At the DFT-PBEsol level, wolframite-type ScNbO4 (P2/c) (+2% biaxial strain in the (001) plane) shows a static dielectric constant ε_0 of 27. At the DFT-r2SCAN level, trigonal RbMgRhCl6 (P312) shows a static dielectric constant ε_0 of 5. At the SOGGA level, orthorhombic Mg2ZrO4 (Pbam) shows a static dielectric constant ε_0 of 18. According to DFT-PBEsol, monoclinic Ba4O3F2 (C2/m) has a static dielectric constant ε_0 of 21. Experimentally, unstrained GeO2 (P42/mnm) has a static permittivity of 14.5 (single crystal, in the basal plane, infrared reflectance). At the DFT-PBEsol level, rutile GeO2 (P42/mnm) (+5.4% shear strain between [001] and [100]) shows a static dielectric constant ε_0 of 14. At the DFT-r2SCAN level, tetragonal Cu2ZnZrSe4 (I-42m) (shear strain of +4.5% between the [001] and [100] directions) (remark: doubtful) shows a static dielectric constant ε_0 of 12. According to r2SCAN+D3(BJ), monoclinic K2AcLaS4 (P2/m) has a static dielectric constant ε_0 of 11. At the DFT-PBEsol level, trigonal MgCd3S3Se (P3m1) ((0001) biaxial strain, ε = -2.4%) (remark: doubtful) shows a static dielectric constant ε_0 of 9. At the DFT-PBEsol level, rhombohedral InScAl3N5 (R3m) (uniaxial [0001] strain of -1.2%) shows a static dielectric constant ε_0 of 11. According to DFT-PBEsol, Mg2CdZnTe4 (Cm) (+0.75% uniaxial strain along [010]) has a static dielectric constant ε_0 of 10. At the DFT-r2SCAN level, tetragonal MgAl2Se4 (I-42m) shows a static dielectric constant ε_0 of 7. At the DFT-PBEsol level, rhombohedral CdAl4As4Se (R3m) shows a static dielectric constant ε_0 of 12. According to DFT-r2SCAN, tetragonal TlInCd2F4Cl2 (I4mm) (under 2 GPa pressure) has a static dielectric constant ε_0 of 24. According to DFT-PBEsol, Cd2Ta2O7 (Fd-3m) (remark: doubtful: two programs disagree under PBEsol) has a static dielectric constant ε_0 of 164. When unstrained SrIn2O4 (Pnma) is measured, the static permittivity is 12.3 (polycrystal, 96.5% dense, microwave dielectric measurement). According to DFT-PBEsol, orthorhombic SrIn2O4 (Pnma) ((010) biaxial strain, ε = -3%) has a static dielectric constant ε_0 of 14. According to DFT-r2SCAN, monoclinic InGaSc4N6 (Cm) has a static dielectric constant ε_0 of 23. At the DFT-r2SCAN level, monoclinic ZnIn2SeS3 (Cm) shows a static dielectric constant ε_0 of 9. According to DFT-r2SCAN, tetragonal Cs2TaOF5 (I4mm) has a static dielectric constant ε_0 of 6. According to DFT-PBEsol, rhombohedral CsScS2 (R3m) has a static dielectric constant ε_0 of 15. According to DFT-PBEsol, rhombohedral MgCd5S6 (R3) has a static dielectric constant ε_0 of 9. At the DFT-PBEsol level, ZrSn5N8 (R-3m) (remark: doubtful) shows a static dielectric constant ε_0 of 25. At the DFT-PBEsol level, hexagonal BaCaOS (P63mc) shows a static dielectric constant ε_0 of 10. According to DFT-PBEsol, rhombohedral GaAlB3N5 (R3m) has a static dielectric constant ε_0 of 10. According to DFT-r2SCAN, rhombohedral CdB2PbO6 (R-3) ((10-10) biaxial strain, ε = +2.4%) has a static dielectric constant ε_0 of 11.